Calculated properties

## orthorhombic LaWO4 (space group Cmmm, #65)
PBEsol results
remark: without LO-TO splitting
maximum zone-center phonon frequency (no LO-TO splitting): 784 cm⁻¹

## monoclinic InGa3AlSb5 (space group Cm, #8)
PBEsol results
remark: doubtful: it relaxed to a cell whose proportions differ from the given one's by over 8%; without LO-TO splitting
maximum zone-center phonon frequency (no LO-TO splitting): 316 cm⁻¹

## In6BSb7 (space group R3)
SevenNet-0+D3(BJ) (machine-learned potential) results
remark: without LO-TO splitting
maximum zone-center phonon frequency (no LO-TO splitting): 480 cm⁻¹

## rhombohedral Eu3SnSeTe3 (space group R3m, #160)
MACE-MPA-0 (machine-learned potential) results
remark: without LO-TO splitting
maximum zone-center phonon frequency (no LO-TO splitting): 135 cm⁻¹

## monoclinic C28H16S2 (space group P2_1/c, #14), pressure: 3 GPa
PET-OMAD-S+D3(BJ) (machine-learned potential) results
remark: without LO-TO splitting
maximum zone-center phonon frequency (no LO-TO splitting): 3174 cm⁻¹

## tetragonal Ag5FBr4 (space group I4/mmm, #139)
WC results
remark: without LO-TO splitting
maximum zone-center phonon frequency (no LO-TO splitting): 270 cm⁻¹

## rhombohedral KHgN3O6 (space group R3, #146)
r²SCAN results
remark: without LO-TO splitting
maximum zone-center phonon frequency (no LO-TO splitting): 1389 cm⁻¹

## CaGd3Se4 (space group Cmmm)
SevenNet-0 (machine-learned potential) results
remark: not the ground state; without LO-TO splitting
maximum zone-center phonon frequency (no LO-TO splitting): 178 cm⁻¹

## monoclinic C18H10Cl2N2O4 (space group P2_1/c, #14), pressure: 6 GPa
rVV10 results
remark: without LO-TO splitting
maximum zone-center phonon frequency (no LO-TO splitting): 3230 cm⁻¹

## rhombohedral Pb3Cd2S5 (space group R-3m, #166)
MACE-MPA-0 (machine-learned potential) results
remark: without LO-TO splitting
maximum zone-center phonon frequency (no LO-TO splitting): 263 cm⁻¹

## orthorhombic TlScO2 (space group Ima2, #46)
MACE-MPA-0 (machine-learned potential) results
remark: without LO-TO splitting
maximum zone-center phonon frequency (no LO-TO splitting): 659 cm⁻¹

## hexagonal LaCu3Al2 (space group P6/mmm, #191)
HSE12s results
remark: without LO-TO splitting
maximum zone-center phonon frequency (no LO-TO splitting): 304 cm⁻¹

## tetragonal CoNi2Ga (space group P4/mmm, #123), under biaxial strain of -3% in the (001) plane, other dimensions fixed
r²SCAN results
remark: without LO-TO splitting
maximum zone-center phonon frequency (no LO-TO splitting): 321 cm⁻¹

## FeSi5 (space group I4/mcm)
PET-OMat-S (machine-learned potential) results
remark: without LO-TO splitting
maximum zone-center phonon frequency (no LO-TO splitting): 426 cm⁻¹

## trigonal Y2AsSb (space group P3m1, #156)
MACE-MPA-0 (machine-learned potential) results
remark: without LO-TO splitting
maximum zone-center phonon frequency (no LO-TO splitting): 201 cm⁻¹

## tetragonal CaRhN (space group P4_2/mmc, #131)
PBEsol results
remark: without LO-TO splitting
maximum zone-center phonon frequency (no LO-TO splitting): 852 cm⁻¹

## trigonal AlGaN2 (space group P3m1, #156), +2.4% [0001] uniaxial strain
PBEsol results
remark: without LO-TO splitting
maximum zone-center phonon frequency (no LO-TO splitting): 676 cm⁻¹

## tetragonal RuNi2Cu2Al5 (space group P4mm, #99)
PET-OMat-S (machine-learned potential) results
remark: without LO-TO splitting
maximum zone-center phonon frequency (no LO-TO splitting): 394 cm⁻¹

## C38H22 (space group P21/c), at 0.5 GPa
rVV10 results
remark: without LO-TO splitting
maximum zone-center phonon frequency (no LO-TO splitting): 3144 cm⁻¹

## orthorhombic Ce4Pt3Au (space group Pmm2, #25)
PET-OMat-S (machine-learned potential) results
remark: without LO-TO splitting
maximum zone-center phonon frequency (no LO-TO splitting): 135 cm⁻¹

## hexagonal Nb4Al3 (space group P6/mmm, #191)
PET-OMAD-S (machine-learned potential) results
remark: without LO-TO splitting
maximum zone-center phonon frequency (no LO-TO splitting): 496 cm⁻¹

## trigonal magnesium orthotitanate (space group P-3m1, #164), lattice fixed to that of Mg2SiO4
PBEsol results
remark: without LO-TO splitting
maximum zone-center phonon frequency (no LO-TO splitting): 827 cm⁻¹
lab value: unstrained Mg2TiO4 (alloy, Fd-3m): highest zone-centre phonon = 728 cm⁻¹ (Raman spectroscopy)

## thortveitite-type manganese pyrovanadate, (001) in-plane biaxial strain of -1.6%
HSE06 results
remark: without LO-TO splitting
maximum zone-center phonon frequency (no LO-TO splitting): 935 cm⁻¹

## cubic palladium monotelluride (space group Fm-3m, #225), under biaxial strain of +1.5% in the (001) plane, other dimensions fixed
r²SCAN results
remark: without LO-TO splitting
maximum zone-center phonon frequency (no LO-TO splitting): 138 cm⁻¹